How well do first-principles methods describe rutile-type MnF2?

### Volume
| source | value | notes |
|---|---|---|
| r2SCAN | 13.01 Å³/atom | calculated |
| revPBE | 14.02 Å³/atom | calculated |
| PET-OMat-S (machine-learned potential) | 13.8 Å³/atom | calculated |
| r²SCAN0 | 12.92 Å³/atom | calculated |
| PBE | 13.5 Å³/atom | calculated |
| HSE06 | 13.25 Å³/atom | calculated |
| LDA | 12.16 Å³/atom | calculated |
| LAK | 13.15 Å³/atom | calculated |
| r²SCAN+rVV10 | 12.86 Å³/atom | calculated |
| r²SCAN+U+rVV10 | 13.06 Å³/atom | calculated |
| CHGNet 0.3.0 (machine-learned potential) | 13.73 Å³/atom | calculated |
| PBEsol | 12.88 Å³/atom | calculated |
| MS2 | 13.15 Å³/atom | calculated |
| PBE0 | 13.24 Å³/atom | calculated |
| experiment | 13.11 Å³/atom | diffraction |
| experiment | 13.10 Å³/atom | diffraction |

### Cohesive energy
| source | value | notes |
|---|---|---|
| r2SCAN | 4.55 eV/atom | calculated |
| RPA, on the r²SCAN+U structure | 4.21 eV/atom | calculated |
| r²SCAN+rVV10 | 4.65 eV/atom | calculated |
| PBE | 4.41 eV/atom | calculated |
| experiment | 4.44 eV per atom | heats of formation |
| experiment | 294 kcal/mol, or 4.25 eV per atom | total bonding energy per mole of formula units |
| experiment | 294.8 kcal/mol, or 4.261 eV per atom | - |